DFT results

formula & symmetry & system & method & remark & calculated lowest direct band-gap energy E_dir [eV] & experimental value \\
\hline
beta-Ge3N4 & P63/m & (0001) surface, 6.2 Å film & HSE06@PBE & - & 2.110 & - \\
ordered Si0.5Sn0.5(0001) & R-3m & slab thickness 20.6 Å, H-passivated & HSE06@PBE & - & 1.133 & - \\
ordered Ba0.5Sr0.5Hf0.5Zr0.5O3(100) & I-4 & 5.9 Å slab & PBEsol & - & 3.708 & - \\
GaVC2(11-20) & P63mc & 8.3 Å slab & PW91 & - & 0.488 & - \\
SnSSe & C2/m & 2D form, 1L & PBE+D3(BJ) & - & 0.968 & - \\
InGa2P2As(010) & Cm & 8.0 Å slab & LDA & - & 1.265 & - \\
2H delafossite CuInO2(11-20) & - & 6.6 Å slab & PBEsol & - & 0.375 & - \\
Mg4Zn3O7 & C2/m & - & r2SCAN & - & 3.679 & - \\
PtPdSe4 & P21/c & (010) surface, 11.8 Å film & HSE06 & - & 0.972 & - \\
Sr2MgB2O6(100) & C2/m & 11.8 Å slab & RPBE & doubtful & 3.884 & bulk Sr2MgB2O6 (C2/m): optical gap 7.21 eV (single crystal, UV cut-off edge in transmission) \\
SrSO3(010) & P21/m & 15.7 Å slab & r2SCAN & - & 4.520 & - \\
double perovskite Ba2YNbO6(110) & - & 9.0 Å slab & r2SCAN & - & 2.722 & bulk Ba2YNbO6 (Fm-3m): band gap 3.8 eV (powder, diffuse reflectance) \\
wurtzite AlN & P63mc & (10-10) surface, 10.8 Å film & HSEsol & - & 3.882 & bulk AlN (wurtzite, P63mc): band gap 6.2 eV (300 K, direct) \\
NaCl-type TlI(001) & - & 3.6 Å slab & HSE06 & - & 3.521 & bulk TlI (Cmcm): band gap 2.8 eV \\
SnSi2CGe2(11-20) & P3m1 & 7.6 Å slab & r2SCAN & - & 0.201 & - \\
alpha-cristobalite SiO2(001) & P43212 & 15.5 Å slab & HSE06@PBE & - & 5.850 & bulk SiO2 (P42/mnm): optical gap 8.75 eV (single crystal, 290 K, optical absorption threshold) \\
MgSnSSe(11-20) & R3m & 5.9 Å slab & PBE & - & 1.925 & - \\
Na2HF(110) & P4/mmm & 4.7 Å slab & PBEsol & - & 4.153 & - \\
TiO2(001) & Pnma & 9.0 Å slab & PBE & - & 2.796 & bulk TiO2 (anatase, I41/amd): smallest direct gap 3.98 eV (experiment quoted from earlier work) \\
ZnSiN2(11-20) & P3m1 & 9.1 Å slab & LDA & - & 1.252 & - \\
RbTlTe & Pnma & - & r2SCAN+D3(BJ) & - & 1.722 & - \\
CuPt-ordered In0.5Ga0.5P(11-20) & R3m & 10.0 Å slab & HSE06@PBE & - & 1.998 & bulk In0.5Ga0.5P (CuPt-ordered, R3m): band gap 1.85 eV (298 K, ordered alloy, smallest gap observed) \\
rh-In2O3(0001) & - & 4.8 Å slab & PBEsol+D3 & - & 1.302 & In2O3 (Ia-3): optical gap 3.75 eV (direct, undoped) \\
Zn3S2Se & Imm2 & - & HSE06@PBE & - & 2.837 & - \\